Simulation summary

Crystal & Space group & System & Theory & Remark & Result & experimental value \\
\hline
CuRu3 (111) & Pm-3m & 8.6 Å film & r²SCAN & doubtful & E_vac − EF 5.10 eV & - \\
Ti2CN (10-10) & R-3m & 4.3 Å film & PET-OMat-S (machine-learned potential) & - & surface energy γ 3.50 J/m² & - \\
Li2SbNbO6 (11-20) & R-3 & 5.1 Å film & MACE-MPA-0+D3(BJ) (machine-learned potential) & - & surface energy γ 1.12 J/m² & - \\
hexagonal Li3P & P63/mmc & (11-20) surface, 8.5 Å film & PBE+D3 & - & theoretical smallest direct gap 1.008 eV & - \\
ZrTiSi2 & Pmn21 & under -3% of biaxial strain in the (001) plane (on the ordered crystal's own axes) & GGA-PBE & - & mean density of states in a window of roughly ±0.4 eV centred on EF 0.364 states/eV per atom & - \\
rhombohedral perovskite LaAlO3 & - & V_Al (q = 0), 40-atom cell & r²SCAN & - & net spin magnetisation per cell 3 μ_B; largest atomic spin magnetic moment 0.223 μ_B & - \\
PbSe & - & two-dimensional crystal & GGA-PBE & - & electron band mass 0.13 m₀ & - \\
Mo3B & Cmcm & - & GGA-PBE & - & mean density of states in a window of roughly ±0.4 eV centred on EF 0.657 states/eV per atom & - \\
Co & Fm-3m & - & r²SCAN & - & average volume per atom 10.8 A^3/atom & volume 11.13 Å³/atom (diffraction) \\
GeSb2Se4 & R3m & two-dimensional crystal, 1 layer & LDA & doubtful & EA 5.10 eV & - \\
GaAlAs2 & P1 & V_As (q = 0) (site 4 of 4), 32-atom cell, from the pure elements & r²SCAN & - & formation enthalpy 4.43 eV & - \\
Ga2AlN3 & Immm & (010) surface, 4.2 Å film & LDA & - & EA 3.45 eV & - \\